formula	symmetry	case	functional	remark	volume [Å³/atom]	measured
Hf4CO	Cmmm, orthorhombic	-	r²SCAN	-	16	-
Sn2GeSeTe2	P3m1	-	r²SCAN	-	30	-
AgBiTe2	R3m, rhombohedral	-	DFT-LDA	-	35	AgBiTe2 (P-3m1): volume 29.89 Å³/atom (diffraction)
Nb7Mo	P4/mmm, tetragonal	+1.5% biaxial strain in the (110) plane	HSE	-	18	-
ordered Sc4Al0.5In0.5BiN2	Imm2, orthorhombic	+2% biaxial strain in the (001) plane	GGA-PBEsol	-	17	-
BeHgZn2Se4	R3m, rhombohedral	+2% uniaxial strain along [0001]	GGA-PBEsol	-	23	-
Hf2ZnC	P63/mmc, hexagonal	-	GGA-PBEsol	-	16	-
VB2	R-3m, rhombohedral	-	GGA-PBEsol	-	8	VB2 (P6/mmm): volume 7.93 Å³/atom (295 K, diffraction)
Cd3PbS3Se	P4/mmm, tetragonal	-	PET-OMat-S (machine-learned potential)	-	23	-
SrPb2Te3	P-3m1, trigonal	-	DFT-LDA	-	34	-
C10H6Cl2N2S2	P-1, triclinic	at 2 GPa	PET-OMAD-S+D3(BJ) (machine-learned potential)	-	11	C10H6Cl2N2S2 (P-1) at ambient pressure: volume 12.72 Å³/atom (153 K, diffraction)
Sr12Ag2TlIn	Cmmm, orthorhombic	-	r²SCAN	-	44	-
Sc6ZnS2	P-62m, hexagonal	-	PET-OMat-S (machine-learned potential)	-	19	-
MgBeSnPbP4	I-4, tetragonal	-	PET-OMAD-S+D3(BJ) (machine-learned potential)	-	22	-
NaCuCdS2	P3m1, trigonal	at 4.5 GPa	GGA-PBEsol	-	18	-
C11H20P2O3	P1	-	r²SCAN+D3(BJ)	doubtful: the cell isn't fully relaxed	10	-